Computed values

GGA-PBEsol gives Li₄Zn₄AsP₃ in #8 an average electron effective mass of 0.20 m_0. r2SCAN meta-GGA predicts that MgWPt₂ in #123 has a formation energy per atom of -0.5 eV atom⁻¹. r2SCAN meta-GGA predicts that CaWO4 in P2/c (remark: without LO-TO splitting) has a highest phonon wavenumber at q = 0 (without LO–TO splitting) of 907 cm-1. Experimentally, CaWO4 (I41/a) has a highest zone-centre phonon of 911 cm⁻¹ (room-temperature Raman scattering). rVV10 predicts that GaBr2I in P-1 (at 8 GPa) has a volume of 26 Å^3/atom. r2SCAN meta-GGA gives Zr₂CN in #58 a cell parameter a of 5.561 Å, a b-axis length of 5.597 Å, a lattice parameter c of 3.232 Å, a D_calc of 6.882 g/cm^3 and a mean distance to the closest neighbouring atom of 2.315 Å. SevenNet-0 (machine-learned potential) predicts that Sn₂Ge₃Si₃ in #38 has a formation energy per atom of 0.1 eV atom⁻¹. r2SCAN meta-GGA gives Ra2LaSbO6 in R-3 (-0.75% uniaxial strain along [11-20]) (remark: without LO-TO splitting) a highest phonon wavenumber at q = 0 (without LO–TO splitting) of 724 cm-1. SCAN gives YCo4Ga in F-43m (-2% uniaxial strain along [001]) a magnetic moment of 1.0 μ_B/atom. In the lab, unstrained YCo4Ga (alloy, P6/mmm) shows a saturation moment per atom of 0.7167 μB (4 K, magnetisation to 9 T).